Computed values

| Crystal | Space group | System | Theory | Remark | Result | lab value |
|---|---|---|---|---|---|---|
| δ′-Ti2N | - | 5 GPa | LAK | - | density of states within about 0.2 eV of the Fermi energy 0.402 states/eV per atom | - |
| orthorhombic Zr3Si3N8 | No. 44 | - | optB88-vdW | doubtful: it includes the strain energy of another functional's geometry | formation energy -1.16 eV atom⁻¹ | - |
| tetragonal NaZn2Al2 | No. 139 | [001], [110] shear strain component = +3.6% | LDA | - | density of states within about 0.2 eV of the Fermi energy 0.368 states/eV per atom; elastic strain energy 2.416 meV per atom; shearing stress (τ) 1.103 GPa | - |
| hexagonal TiCu | No. 187 | 7.5 GPa | PET-OMat-S (machine-learned potential) | - | atomic volume 13.5 A^3/atom | TiCu (P4/mmm) at ambient pressure: volume = 14.08 Å³/atom (diffraction) |